First-principles data

Q: What does r2SCAN+rVV10 give for Pt3SSe5 [R3] (remark: doubtful)?
A: The near-Fermi-level density of states (DOS, window half-width ≈ 0.2 eV) is 0.158 states/eV per atom.

Q: What does DFT-LDA give for europium digermanide [P6/mmm] (+3% biaxial strain parallel to (0001), zero out-of-plane strain) (remark: doubtful)?
A: The near-Fermi-level density of states (DOS, window half-width ≈ 0.2 eV) is 0.880 states/eV per atom and the near-E_F spin polarization is 54.85 %.

Q: What does DFT-LDA give for PtNiSi [F-43m]?
A: The near-Fermi-level density of states (DOS, window half-width ≈ 0.2 eV) is 0.572 states/eV per atom and the average Fermi velocity is 6.999 10⁵ m/s.

Q: What does DFT (PBEsol) give for 211 MAX phase Nb2CAl?
A: The near-Fermi-level density of states (DOS, window half-width ≈ 0.2 eV) is 0.394 states/eV per atom.

Task: estimate the DFT-LDA result for ZrTiGe2Si2 [C2].
Answer: near-Fermi-level density of states (DOS, window half-width ≈ 0.2 eV) 0.354 states/eV per atom

Task: estimate the DFT (PBEsol) result for Ti3Co3Ge2Si [P-6] (-2% isotropic strain within the (0001) plane).
Answer: near-Fermi-level density of states (DOS, window half-width ≈ 0.2 eV) 0.687 states/eV per atom, ΔE vs. the undeformed cell 9.678 meV atom⁻¹ and average in-plane stress (σ_xx + σ_yy)/2 (tensile > 0) -6.181 GPa

Task: estimate the DFT (PBEsol) result for NbTi5C2N2 [C2] (+2% biaxial strain parallel to (001), zero out-of-plane strain).
Answer: near-Fermi-level density of states (DOS, window half-width ≈ 0.2 eV) 0.627 states/eV per atom, ΔE vs. the undeformed cell 15.21 meV atom⁻¹ and average in-plane stress (σ_xx + σ_yy)/2 (tensile > 0) 10.34 GPa

Task: estimate the r2SCAN meta-GGA result for LiBiS3 [R-3c].
Answer: near-Fermi-level density of states (DOS, window half-width ≈ 0.2 eV) 0.924 states/eV per atom

Task: estimate the r2SCAN meta-GGA result for dihafnium sulfide [P63/mmc] (external pressure of 8 GPa) (remark: doubtful: the average over energy may be far from the value at the Fermi level itself, and can even change the other way).
Answer: near-Fermi-level density of states (DOS, window half-width ≈ 0.2 eV) 0.360 states/eV per atom

Task: estimate the SCAN result for Li3Cd [Fm-3m] (uniaxially strained by +1.5% along [111]) (remark: doubtful: the k-mesh, or the interpolation on it, may be too coarse).
Answer: near-Fermi-level density of states (DOS, window half-width ≈ 0.2 eV) 0.423 states/eV per atom and average Fermi velocity 8.231 10⁵ m/s

Task: estimate the DFT (PBE) result for PdTeSe [P3m1] (+1.5% isotropic strain within the (0001) plane).
Answer: near-Fermi-level density of states (DOS, window half-width ≈ 0.2 eV) 0.453 states/eV per atom

Task: estimate the PW91 result for CoVS4 [Cmmm].
Answer: near-Fermi-level density of states (DOS, window half-width ≈ 0.2 eV) 0.739 states/eV per atom

In the lab, unstrained MnPtSn (cubic half-Heusler, F-43m) shows an ordered moment of 3.52 μB (for Mn, 2 K, powder neutron diffraction).
Task: estimate the WC result for C1b MnPtSn (+2% isotropic strain within the (111) plane).
Answer: near-Fermi-level density of states (DOS, window half-width ≈ 0.2 eV) 0.621 states/eV per atom, average Fermi velocity 5.075 10⁵ m/s, near-E_F spin polarization -20.73 %, maximum local spin moment 3.572 μ_B, ΔE vs. the undeformed cell 6.572 meV atom⁻¹ and average in-plane stress (σ_xx + σ_yy)/2 (tensile > 0) 2.790 GPa

Task: estimate the DFT (PBE) result for Li2PtC2 [P-3m1] (uniaxially strained by +0.5% along [11-20]).
Answer: near-Fermi-level density of states (DOS, window half-width ≈ 0.2 eV) 0.022 states/eV per atom, ΔE vs. the undeformed cell 0.011 meV atom⁻¹ and uniaxial stress (tension positive) 0.134 GPa

Q: What does r2SCAN meta-GGA give for ordered Ta0.25Nb0.75N [C2/m]?
A: The near-Fermi-level density of states (DOS, window half-width ≈ 0.2 eV) is 0.363 states/eV per atom.

Task: estimate the DFT (PBE) result for La2VCrO6 [P4/mmm].
Answer: near-Fermi-level density of states (DOS, window half-width ≈ 0.2 eV) 0.342 states/eV per atom and maximum local spin moment 2.623 μ_B

Q: What does DFT (PBE) give for HfZrN2 [P4/mmm] (+3% biaxial strain in the (001) plane)?
A: The near-Fermi-level density of states (DOS, window half-width ≈ 0.2 eV) is 0.329 states/eV per atom, the average Fermi velocity is 9.767 10⁵ m/s, the ΔE vs. the undeformed cell is 37.68 meV atom⁻¹ and the average in-plane stress (σ_xx + σ_yy)/2 (tensile > 0) is 15.42 GPa.

Task: estimate the PBE+U+D3 result for CuZnO2 [P3m1].
Answer: near-Fermi-level density of states (DOS, window half-width ≈ 0.2 eV) 0.587 states/eV per atom and average Fermi velocity 2.467 10⁵ m/s

Q: What does DFT (PBEsol) give for MnCo2 [P-3m1] (uniaxially strained by +2% along [1-100])?
A: The near-Fermi-level density of states (DOS, window half-width ≈ 0.2 eV) is 1.581 states/eV per atom, the average Fermi velocity is 2.790 10⁵ m/s, the ΔE vs. the undeformed cell is 5.226 meV atom⁻¹ and the uniaxial stress (tension positive) is 8.370 GPa.

Task: estimate the DFT (PBEsol) result for fluorite-type cobalt disilicide [Fm-3m] (uniaxially strained by -1% along [111]).
Answer: near-Fermi-level density of states (DOS, window half-width ≈ 0.2 eV) 0.337 states/eV per atom, average Fermi velocity 7.536 10⁵ m/s, ΔE vs. the undeformed cell 1.099 meV atom⁻¹ and uniaxial stress (tension positive) -2.742 GPa

Task: estimate the DFT (PBEsol) result for Mg2CdZnSe4 [P4/mmm] (-1.5% isotropic strain within the (110) plane) (remark: doubtful).
Answer: near-Fermi-level density of states (DOS, window half-width ≈ 0.2 eV) 0.113 states/eV per atom

Task: estimate the DFT (PBE) result for L21 Co2FeGe (remark: doubtful).
Answer: near-Fermi-level density of states (DOS, window half-width ≈ 0.2 eV) 0.703 states/eV per atom and near-E_F spin polarization -45.98 %

Q: What does DFT (PBE) give for SbNbSe4 [Cmmm] (on the lattice of SbNbS4)?
A: The near-Fermi-level density of states (DOS, window half-width ≈ 0.2 eV) is 0.474 states/eV per atom.

Q: What does DFT (PBEsol) give for a free-standing 2D crystal of Ca2CuO2Br2 (isotropic in-plane strain of +0.8%)?
A: The near-Fermi-level density of states (DOS, window half-width ≈ 0.2 eV) is 0.126 states/eV per atom, the ΔE vs. the undeformed cell is 1.516 meV atom⁻¹ and the avg. in-plane σ_2D (tension > 0) is 1.405 N/m.

Q: What does DFT-LDA give for FeCoB2 [P21/m]?
A: The near-Fermi-level density of states (DOS, window half-width ≈ 0.2 eV) is 0.697 states/eV per atom, the near-E_F spin polarization is -66.45 % and the maximum local spin moment is 0.959 μ_B.

Task: estimate the WC result for SrCd2S3 [Cmmm].
Answer: near-Fermi-level density of states (DOS, window half-width ≈ 0.2 eV) 0.142 states/eV per atom

Task: estimate the DFT (PBE) result for ordered HgTe0.5S0.5 [R-3m].
Answer: near-Fermi-level density of states (DOS, window half-width ≈ 0.2 eV) 0.497 states/eV per atom and average Fermi velocity 5.213 10⁵ m/s

Task: estimate the r2SCAN meta-GGA result for OsSi [Pm-3m] (+3% shear strain between [110] and [001]) (remark: doubtful).
Answer: near-Fermi-level density of states (DOS, window half-width ≈ 0.2 eV) 0.133 states/eV per atom

Q: What does DFT (PBEsol) give for AgAl [P-6m2]?
A: The near-Fermi-level density of states (DOS, window half-width ≈ 0.2 eV) is 0.258 states/eV per atom and the average Fermi velocity is 9.838 10⁵ m/s.

Q: What does r2SCAN meta-GGA give for PbHgSe2 [R-3m] (external pressure of 1 GPa)?
A: The near-Fermi-level density of states (DOS, window half-width ≈ 0.2 eV) is 0.138 states/eV per atom.

Task: estimate the DFT (PBEsol) result for Fe7Co [Immm] (+1% biaxial strain in the (001) plane, other dimensions held).
Answer: near-Fermi-level density of states (DOS, window half-width ≈ 0.2 eV) 0.820 states/eV per atom, near-E_F spin polarization 33.98 %, maximum local spin moment 2.526 μ_B, ΔE vs. the undeformed cell 3.287 meV atom⁻¹ and average in-plane stress (σ_xx + σ_yy)/2 (tensile > 0) 4.714 GPa

Q: What does PBE+D3(BJ) give for InVP2Br2 [P-6m2] (on the lattice of InVP2I2)?
A: The near-Fermi-level density of states (DOS, window half-width ≈ 0.2 eV) is 0.747 states/eV per atom.